Simulation summary

## InTe, 2D slab
PET-OMAD-S+D3(BJ) (machine-learned potential) results
remark: without LO-TO splitting
highest optical phonon frequency at Γ: 209 cm^-1

## YGaAlN$_3$ (Imm2)
PET-OMat-S (machine-learned potential) results
formation energy from the elements: -0.86 eV per atom

## AgLi$_3$H$_8$N$_4$ (I-4), (001) in-plane biaxial strain of -3%
HSE06@PBE results
calculated bandgap: 3.25 eV

## ScIn$_2$AlO$_6$ (Cm), (010) in-plane biaxial strain of +2%
SevenNet-0+D3(BJ) (machine-learned potential) results
strain energy per atom: 7.807 meV per atom
mean in-plane stress σ$_∥$ (positive = tensile): 5.110 GPa

## L12 Ag$_3$Au, in the Ag$_3$In lattice
DFT (PBEsol) results
B$_0$: 91 GPa

## PdFe$_3$ (Fm-3m)
DFT (PBE) results
DOS near E$_F$ (about ±0.2 eV): 0.957 states/eV per atom
mean Fermi speed: 2.491 10⁵ m/s
DOS spin polarization near E$_F$: -69.35 %
largest single-site spin moment (m$_{max}$): 2.832 μ_B

## Mg$_3$Zn$_3$S$_5$Te (P3m1)
DFT (PBE) results
reciprocal of the direction-averaged inverse hole effective mass: 0.306 m_e

## SnSi$_7$C$_8$ (Cm), under +3% shear between [001] and [010]
GFN1-xTB (tight binding) results
calculated direct band gap: 2.322 eV

## TiSiC$_2$ (P6$_3$mc)
optB88-vdW results
reciprocal of the direction-averaged inverse hole effective mass: 1.824 m_e

## MnPtNi6 (Pmm2)
PET-OMat-S (machine-learned potential) results
formation energy from the elements: -0.07 eV per atom

## PtCuAsS$_2$ (Cmc2$_1$), -2.4% uniaxial deformation along [010]
r2SCAN meta-GGA results
remark: doubtful
DOS near E$_F$ (about ±0.2 eV): 0.065 states/eV per atom

## luzonite-type Ga$_3$InN$_4$
PET-MAD-S 1.6 (machine-learned potential) results
calculated Vickers hardness (empirical relation): 13.92 GPa
longitudinal acoustic velocity (polycrystalline average): 6.828 km/s
v$_t$ (polycrystal): 3.800 km/s
Θ$_D$ (elastic): 545.0 K

## LaNi3 (R-3m), -0.5% biaxial strain in the (0001) plane
DFT (PBEsol) results
length of lattice vector a: 4.942 Å
unit-cell edge length c: 24.74 Å
crystal density: 8.995 g/cm^3
mean nearest-neighbour (NN) spacing: 2.551 Å
smallest first-neighbour distance of lanthanum: 2.848 Å
largest La–ligand distance in the first coordination shell: 3.414 Å
experiment: unstrained LaNi3 (R-3m): a = 5.086, c = 25.01 Å (diffraction)

## ScYAl$_2$O$_6$ (P4/mmm)
DFT (PBEsol) results
crystal density: 4.868 g/cm^3
mean nearest-neighbour (NN) spacing: 1.966 Å
length of lattice vector a: 3.645 Å
unit-cell edge length c: 7.287 Å
mean Sc-site bond distance (CN = 12): 2.563 Å

## Sn$_2$Ge$_2$SSe$_3$ (Pm)
DFT-LDA results
volume: 23.1 Å³ per atom

## PdNi$_2$ (P-3m1)
revPBE results
DOS near E$_F$ (about ±0.2 eV): 1.710 states/eV per atom
mean Fermi speed: 2.463 10⁵ m/s
DOS spin polarization near E$_F$: -77.54 %
largest single-site spin moment (m$_{max}$): 0.803 μ_B

## CaCuP (P6$_3$/mmc), +1.5% uniaxial deformation along [0001]
r2SCAN meta-GGA results
wavenumber of the lowest-lying optical phonon at the Brillouin zone centre (negative if imaginary): 98.35 cm^-1

## InGa$_3$Al$_2$As$_6$ (P3m1), (11-20) in-plane biaxial strain of -0.5%
r2SCAN meta-GGA results
electron effective mass: 0.11 m_e

## MgAl (R-3m)
DFT (PBE) results
formation energy from the elements: 0.02 eV per atom

## LiGaGe (P6$_3$mc), (0001) in-plane biaxial strain of +1%
rSCAN results
volume: 17.5 Å³ per atom
experiment: unstrained LiGaGe (P63mc): volume = 17.07 Å³/atom (diffraction)

## TiVN$_2$ (Pmm2), (010) in-plane biaxial strain of -1%
LAK results
DOS near E$_F$ (about ±0.2 eV): 0.745 states/eV per atom
mean Fermi speed: 2.184 10⁵ m/s
strain energy per atom: 4.165 meV per atom
mean in-plane stress σ$_∥$ (positive = tensile): -7.443 GPa

## K$_2$SiO$_3$ (C2/c)
mBJ results
electron effective mass: 0.72 m_e

## cubic BaSnO$_3$ (Pm-3m), starting from the Pm-3m structure
MACE-MPA-0+D3(BJ) (machine-learned potential) results
longitudinal acoustic velocity (polycrystalline average): 6.050 km/s
v$_t$ (polycrystal): 3.530 km/s
Θ$_D$ (elastic): 479.4 K
experiment: longitudinal speed of sound = 6373 m/s (ceramic, 95% dense, ultrasonic pulse-echo), transverse speed of sound = 3814 m/s (ceramic, 95% dense, ultrasonic pulse-echo), Debye temperature = 522 K (ceramic, from elastic constants, 95% dense, ultrasonic pulse-echo)

## MgReSbBi (I4/mmm)
r2SCAN meta-GGA results
remark: doubtful: it includes the strain energy of another functional's geometry
formation energy from the elements: 0.42 eV per atom